First-principles data

K2NaLiSSe (No. 25), (100) biaxial strain, ε_∥ = +1%, ε_⊥ = 0 by HSE → calculated lowest direct bandgap 3.437 eV
ilmenite-type zinc metastannate by HISS → calculated lowest direct bandgap 4.743 eV; vs expt.: optical gap 3.7 eV (at an unstated temperature, by optical absorption)
BaSr3Mg2As4 (No. 8), lattice parameters set to BaSr3Mg2P4 values by HSE → calculated lowest direct bandgap 1.863 eV
MgNaAgSnS4 (No. 82), ε_[001] = +1.6%, uniaxial by WC → calculated lowest direct bandgap 1.392 eV
SrCa2O3 (No. 164), under 12 GPa pressure by DFT-LDA → calculated lowest direct bandgap 3.322 eV
Sr2CdI6 (No. 162), under 1.5 GPa pressure by RS-DDH → calculated lowest direct bandgap 3.923 eV
BaMgAsH (No. 156), lattice parameters set to BaMgSbH values by HSE → calculated lowest direct bandgap 2.244 eV
In2Ga2SSe3 (No. 6) by DFT-LDA → calculated lowest direct bandgap 0.480 eV